DFT results

Compound  Symmetry  Case  Theory  Remark  Result  experimental value
titanium molybdenum nitride (TiMoN2)  P4/mmm, tetragonal  -  MACE-MPA-0 (machine-learned potential)  -  atomic volume 9.8 Å3/atom  -
K2Mg2SbBi  P4mm, tetragonal  -  GGA-PBE  -  atomic volume 33.5 Å3/atom  -
otavite (cadmium carbonate)  -  -  r2SCAN+rVV10  -  electron effective mass m* 0.55 m_e  -
sodium nitrate  R32, rhombohedral  sheared by +6.75% between the [1-100] and [0001] axes  GGA-PBE  without LO-TO splitting  ω_max(Γ) 1344 1/cm  NaNO3 (R-3c): highest zone-centre phonon 1384 cm⁻¹ (powder, film, micro-Raman)
barium antimonide (BaSb2)  P2_1/m, monoclinic  uniaxially strained by -1.5% along [010]  PET-MAD-S 1.6 (machine-learned potential)  -  atomic volume 36.0 Å3/atom  -
rubidium lutetium selenide (RbLuSe2)  R-3m, rhombohedral  uniaxially strained by -1.5% along [0001]  GGA-PBE  -  mean lateral strain ε_lat 0.346 %  -
CsAgF2  P4/mmm  -  HSE06@PBE  -  calculated smallest direct gap 3.852 eV  -
scandium niobium gallium antimonide (ScNbGa2Sb2)  Amm2, orthorhombic  -  GGA-PBEsol  -  atomic volume 19.4 Å3/atom  -
Fe-Ni compound FeNi9  P-6m2, hexagonal  -  GGA-PBE  -  mass per unit volume 8.838 g/cc; mean nearest-neighbor separation 2.491 Å; length of lattice vector a 2.491 Å; lattice constant c 20.43 Å; ⟨d⟩ from the Ni site to its 12 NNs 2.494 Å  -
cubic potassium bismuthide  -  -  HSE06+D3(BJ)  -  calculated band gap 0.68 eV  -
rutile-type iron(II) fluoride  -  sheared by +1.12% between the [110] and [001] axes  HSE  doubtful: it includes the strain energy of another functional's geometry  total energy per atom referenced to zero strain 0.210 meV per atom  -
W2Mo2Se3Te5  Pm  +3.38% shear strain between [100] and [010]  PBE+D3(BJ)  -  mean nearest-neighbor separation 2.650 Å; shortest center-to-vertex distance in the Mo coordination polyhedron 2.517 Å; longest Mo–X distance (X = first-shell neighbor) 2.879 Å  -
cesium copper bromide (CsCu2Br3)  Cmcm, orthorhombic  -  PET-OMat-S (machine-learned potential)  -  lowest ω_opt(Γ) (< 0 if imaginary) -45.04 1/cm  -
titanium molybdenum telluride (TiMoTe4)  P-6m2, hexagonal  sheared by +3% between the [11-20] and [0001] axes  r2SCAN+SOC  -  average DOS within approximately ±0.2 eV of the Fermi level 0.239 states/eV per atom  -
Cd3Zn2S5  R3m  -2% uniaxial strain along [11-20]  GGA-PBE  -  harmonic mean of the directional hole effective masses 0.378 m_e; total energy per atom referenced to zero strain 1.943 meV per atom; longitudinal stress in uniaxial tension (+) or compression (−) -1.200 GPa  -
BiSbTe3  Pmc2_1, orthorhombic  under biaxial strain of +1.6% in the (001) plane, other dimensions fixed  PET-OMAD-S+D3(BJ) (machine-learned potential)  -  total energy per atom referenced to zero strain 4.419 meV per atom; mean biaxial stress (tension positive) 1.405 GPa  -
PdNiGe2  P21/m  -2.25% uniaxial strain along [010], other dimensions held  LDA  -  calculated band gap 0.00 eV  -
CuPt-ordered Ga0.5Al0.5As  R3m, rhombohedral  at 0.5 gigapascals  GFN1-xTB (tight binding)  -  atomic volume 22.6 Å3/atom  -
HfZr3Ti2N6  P-3m1  -  GGA-PBEsol  -  average DOS within approximately ±0.4 eV of the Fermi level 0.341 states/eV per atom  -
WHfS2Te2  P-6m2  on the lattice of WMoS2Te2  rev-vdW-DF2  -  calculated band gap 0.00 eV  -
Ce-Cu-Ga-Al compound CeCu3GaAl  P2/m, monoclinic  (010) plane strained biaxially by +2.4%  LDA  -  total energy per atom referenced to zero strain 11.17 meV per atom; mean biaxial stress (tension positive) 4.606 GPa  -
cesium silver oxide (CsAgO)  I4/mmm, tetragonal  uniaxially strained by +1.5% along [100], zero transverse strain  GGA-PBEsol  -  total energy per atom referenced to zero strain 0.577 meV per atom; longitudinal stress in uniaxial tension (+) or compression (−) 0.609 GPa  -
K3Mn2NiO6  P-1  -  PBE+U  -  formation energy -1.74 eV per atom  -
wurtzite magnesium telluride  -  -  SevenNet-0+D3(BJ) (machine-learned potential)  -  VRH shear modulus G 8.66 GPa; E_Hill 23.99 GPa; C11 44.71 GPa; C12 29.70 GPa; C13 27.47 GPa; C33 57.81 GPa  -